Task: estimate the r²SCAN result for trigonal Ga$_{2}$Al$_{4}$O$_{9}$ (P$\bar{3}$c1, no. 165).
Answer: volume per atom 8.9 Å³/atom

Q: What does PBE give for orthorhombic BaCa$_{3}$Cu (Cmcm, no. 63)?
A: The net magnetic moment μ is 0.00 μB per atom.

Task: estimate the r²SCAN result for tetragonal SrZnCl$_{4}$ (I4$_{1}$/a, no. 88).
Answer: density 3.21 g/cm^3, energy relative to competing phases -7 meV per atom and E$_{coh}$ 3.53 eV atom⁻¹

Q: What does r²SCAN give for hexagonal HfTcP (P$\bar{6}$2m, no. 189)?
A: The density is 11.26 g/cm^3, the energy relative to competing phases is -159 meV per atom, the E$_{coh}$ is 6.46 eV atom⁻¹ and the density of states at the Fermi level is 0.50 per eV per atom.

Task: estimate the r²SCAN+rVV10 result for chalcopyrite CuGaSe2 (I-42d).
Answer: modulus of elasticity in shear 32 GPa and Young's modulus E 84 GPa

Task: estimate the r²SCAN result for trigonal Hg$_{2}$Ti$_{4}$N$_{3}$ (P$\bar{3}$m1, no. 164).
Answer: density 9.16 g/cm^3, energy relative to competing phases 44 meV per atom, E$_{coh}$ 5.12 eV atom⁻¹ and density of states at the Fermi level 0.53 per eV per atom

Task: estimate the r²SCAN result for triclinic Sr$_{2}$CmTaO$_{6}$ (P1, no. 1).
Answer: volume per atom 14.6 Å³/atom

Q: What does r²SCAN+rVV10 give for trigonal Na$_{2}$SrSe$_{2}$ (P$\bar{3}$m1, no. 164)?
A: The calculated E$_{g}$^dir is 3.02 eV.

Q: What does PBEsol+DMFT at 600 K give for tetragonal LiNiO$_{2}$ (lithium nickel oxide) (I4$_{1}$/amd, no. 141) (double counting: following, kelvin: 600)?
A: The magnetic-ion contribution to the states at the poorer edge of that gap is 0.0 %.

Task: estimate the r²SCAN+U+rVV10 result for orthorhombic VO (vanadium monoxide) (Cmc2$_{1}$, no. 36).
Answer: volume per atom 9.9 Å³/atom
In the lab, VO (Fm-3m) shows a volume of 8.74 Å³/atom (diffraction).

Q: What does r²SCAN give for tetragonal Rb$_{3}$NiF$_{7}$ (P4/mbm, no. 127)?
A: The density is 4.06 g/cm^3, the energy relative to competing phases is 4 meV per atom and the E$_{coh}$ is 3.75 eV atom⁻¹.

Task: estimate the r²SCAN result for triclinic RbP$_{3}$O$_{8}$ (P1, no. 1).
Answer: density 2.26 g/cm^3, energy relative to competing phases 13 meV per atom and E$_{coh}$ 5.04 eV atom⁻¹

Task: estimate the r²SCAN+rVV10 result for monoclinic U$_{3}$Sb$_{2}$As$_{3}$ (P2$_{1}$/m, no. 11).
Answer: volume per atom 24.8 Å³/atom

Task: estimate the r²SCAN+U+rVV10 result for CoSc7I12 (R-3).
Answer: calculated E$_{g}$^dir 0.35 eV

Task: estimate the r²SCAN+U result for monoclinic LiSbO$_{3}$ (lithium antimonate) (C2/m, no. 12).
Answer: formation energy per atom -1.93 eV atom⁻¹

Task: estimate the r²SCAN result for RbCuFe2O4 (P21).
Answer: calculated E$_{g}$^dir 1.67 eV

Q: What does HSE06 give for orthorhombic BaSi$_{6}$ON$_{8}$ (Imm2, no. 44)?
A: The calculated bandgap energy is 5.62 eV.

Task: estimate the r²SCAN result for RbLu2OF5 (I-4m2).
Answer: net magnetic moment μ 0.00 μB per atom

Q: What does r²SCAN give for orthorhombic BaPdS$_{2}$ (Cmcm, no. 63)?
A: The volume per atom is 25.9 Å³/atom.

Task: estimate the PBE result for rhombohedral BaTi$_{6}$S$_{8}$ (R$\bar{3}$, no. 148) (no spin).
Answer: formation energy per atom -1.45 eV atom⁻¹

Task: estimate the r²SCAN result for tetragonal InSbO$_{4}$ (indium antimonate) (I4$_{1}$md, no. 109).
Answer: density 6.78 g/cm^3, energy relative to competing phases 39 meV per atom and E$_{coh}$ 4.40 eV atom⁻¹
Measurements on InSbO4 (tetragonal, P42/mnm) find a density of 6.89 g/cm³ (calculated from lattice parameters).

Task: estimate the DD-r²SCANH result for tetragonal KScSiO$_{4}$ (I$\bar{4}$, no. 82).
Answer: calculated bandgap energy 8.33 eV

Q: What does r²SCAN+U give for monoclinic Bi$_{2}$FeAlO$_{6}$ (P2$_{1}$/c, no. 14)?
A: The volume per atom is 11.5 Å³/atom.

Q: What does r²SCAN give for hexagonal LaRh$_{3}$Pb$_{2}$ (P6/mmm, no. 191)?
A: The formation energy per atom is -0.37 eV atom⁻¹.

Task: estimate the r²SCAN+rVV10 result for hexagonal CsTaO$_{2}$Br$_{2}$ (P$\bar{6}$2m, no. 189).
Answer: modulus of elasticity in shear 17 GPa and Young's modulus E 42 GPa

Q: What does HSE06 give for B1 beryllium oxide?
A: The calculated E$_{g}$^dir is 10.83 eV and the density is 3.54 g/cm^3.
In the lab, BeO (wurtzite, P63mc) shows a band gap of 10.6 eV and a density of 3.01 g/cm³ (X-ray density).

Task: estimate the r²SCAN result for tetragonal ZnGa$_{2}$SnAs$_{4}$ (I$\bar{4}$2m, no. 121).
Answer: volume per atom 24.0 Å³/atom

Task: estimate the r²SCAN result for cubic LiPb$_{3}$ (Pm$\bar{3}$m, no. 221).
Answer: net magnetic moment μ 0.00 μB per atom

Task: estimate the r²SCAN+U result for monoclinic LiV$_{2}$O$_{5}$ (C2/m, no. 12).
Answer: calculated bandgap energy 0.99 eV

Task: estimate the PBE result for orthorhombic Ti$_{2}$Pd$_{4}$Ge$_{3}$ (Amm2, no. 38).
Answer: bulk modulus B 148 GPa

Task: estimate the PBE+D3 result for monoclinic (SCl$_{2}$)(SCl$_{3}$)$_{2}$(SO$_{4}$) (C2, no. 5).
Answer: volume per atom 24.2 Å³/atom

Task: estimate the HSE06 result for LiBaSb (Pnma).
Answer: calculated bandgap energy 1.05 eV